Computed values

At the r2SCAN level, Ti2Pd9Cu (P4/mmm) shows a volume-normalized absorption cross section of a small nanosphere in water (400–700 nm) of 9.3 μm²/μm³ and a volume-normalized absorption cross section of a small nanosphere in water (700–1350 nm) of 2.7 μm²/μm³.
At the r2SCAN+rVV10 level, Cs₂YInI₆ (No. 225) shows a splitting of the top two valence bands of 1.27 eV.
At the r2SCAN level, Cu₈Ga₂Si (No. 12) shows a hyperbolic spectral bandwidth Δ(ħω) of 0.00 eV and an average interband contribution to Im(ε) in the 800–2500 nm range of 25.
According to r2SCAN, Ba2MgS2Cl2 (I4/mmm) has a band gap E_g neglecting spin-orbit coupling (r2SCAN) of 3.04 eV.
At the r2SCAN level, ZnSi23 (Pm-3n) shows a bandgap pressure coefficient α_P of -35.9 meV/GPa, a computed band-gap deformation potential dE_g/d ln V of 2.96 eV, a computed volume deformation potential of the minimum direct band gap of 2.71 eV and a bulk modulus under hydrostatic loading of 82.3 GPa.
According to r2SCAN+rVV10, RbMgSnTe3 (P21/m) has a Sn-5s N(E_F) per eV per Sn atom of 0.48, a Sn-5p N(E_F) per eV per Sn atom of 0.069, a Te-5s N(E_F) per eV per Te atom of 0.006 and a Te-5p N(E_F) per eV per Te atom of 0.45.
According to r2SCAN, Mn2GaB2 (Cmmm) has an intraband plasma frequency of 3.89 eV, a v_F,rms of 4.46 ×10⁵ m/s, a resistivity–mean free path product (ρλ) of 14.8 ×10⁻¹⁶ Ω m², a lowest free-carrier plasma energy of 3.80 eV, a Drude plasma energy (maximum over directions) of 3.97 eV and a resistivity–mean free path product along the best axis of 14.4 ×10⁻¹⁶ Ω m².
At the r2SCAN level, Na₃LiZnTeO₆ (No. 5) shows an effective mass of conduction electrons along a direction inclined 4° to the reciprocal lattice vector a* of 0.43 mₑ, a conduction-band effective mass along b of 0.44 mₑ and a conduction-band effective mass at 4° from the c axis of 0.47 mₑ.
As measured, Na2Mg2(C2O4)3·2H2O (P21/c) has a volume of 11.31 Å³/atom (290 K, diffraction). According to r2SCAN+rVV10, Na2Mg2(C2O4)3·2H2O (P21/c) has a mean atomic volume of 10.8 Å^3/atom.
At the r2SCAN level, Nb₃P (No. 82) shows a stiffness coefficient c16 of 8.0 GPa.
According to r2SCAN, Pt₃CuAl (No. 63) has an electronic DOS at the Fermi energy of 0.38 per eV per atom.
According to r2SCAN, LaMgIr₂Ge₂ (No. 164) has a bulk modulus K of 126 GPa.
At the r2SCAN level, Ba2PtSn3 (Pmm2) shows a bare conduction-electron plasma energy E_p of 2.63 eV, a smallest principal Drude plasma energy ħω_p of 2.03 eV, a ħω of the lowest plasmon of 10.84 eV, a solar absorptance α_s (opaque) of 54 %, a T_lum (film thickness 10 nm) of 35 % and a hyperbolic spectral bandwidth Δ(ħω) of 0.00 eV.
According to r2SCAN, Sc₅Sb₂Te₂ (No. 64) has an E_f of -1.07 eV atom⁻¹.
According to r2SCAN, KCaCuCl₄ (No. 11) has a band gap E_g neglecting spin-orbit coupling (r2SCAN) of 3.22 eV.
At the r2SCAN level, W2Si (Fddd) shows a W-5d N(E_F) per eV per W atom of 0.53 and a Si-3p N(E_F) per eV per Si atom of 0.043.